Simulation summary

* Cu2Ga2Se2TeS (C2): r2SCAN V/N 22 Å³/atom
* cubic TiF3: r2SCAN+SOC density of states within about 0.2 eV of the Fermi energy 0.566 states/eV per atom, maximum local spin moment 0.928 μB, maximum absolute local orbital moment 0.026 μB
* Hf2PbC MAX phase: WC density of states within about 0.2 eV of the Fermi energy 0.385 states/eV per atom
* YAg2Si2 (I4/mmm): r2SCAN+rVV10 density of states within about 0.2 eV of the Fermi energy 0.193 states/eV per atom
* HfZr2SiO8 (I-42m), at 10 GPa: r2SCAN a-axis lattice constant 4.899 Å, lattice parameter c 10.26 Å, ρ 6.974 g/cc, mean nearest-neighbor separation 1.868 Å, min. Zr–1NN distance 2.010 Å, longest Zr–neighbour distance in the first coordination sphere 2.010 Å
* HgInPTe (R3m), -1.5% biaxial strain in the (10-10) plane: r2SCAN V/N 30 Å³/atom
* Ag2ZnSiO4 (Pc), ε_biax = -1.5% in the (001) plane: PET-MAD-S 1.6 (machine-learned potential) frequency of the lowest Γ-point optical mode (negative values denote imaginary frequencies) 45.62 cm-1
* Cs2TeCl4Br2 (I4/mmm): PET-OMat-S+D3(BJ) (machine-learned potential) (remark: without LO-TO splitting) highest optical phonon frequency at Γ 262 cm-1
* Hf2ZrVN4 (P3m1): PBEsol calculated Eg 0.0 eV
* MgTi2Rh3 (P4/mmm): r2SCAN a-axis lattice constant 3.106 Å, lattice parameter c 9.212 Å, ρ 8.011 g/cc, mean nearest-neighbor separation 2.639 Å
* Mg2BC2 (I4/mmm): MACE-MPA-0 (machine-learned potential) highest zone-center phonon frequency of the computed cell 1366 cm-1
* NiRh2Al3 (P-3m1): rSCAN (remark: doubtful: it includes the strain energy of another functional's geometry) formation energy -0.9 eV atom⁻¹
* Li2ZnSiS4 (Pmn21): r2SCAN average electron effective mass 0.31 m₀
* TiAl3-type VPt3, -0.75% [110] uniaxial strain: PET-OMat-S (machine-learned potential) V/N 15 Å³/atom; vs measured: unstrained VPt3 (I4/mmm): volume = 14.58 Å³/atom (diffraction)
* Cs2VI3F (Immm), +1% [010] uniaxial strain: LDA total magnetic moment per atom 0.4 μ_B/atom
* Li4Cl3Br (Pm-3m): DSH+SOC calculated Eg 8.9 eV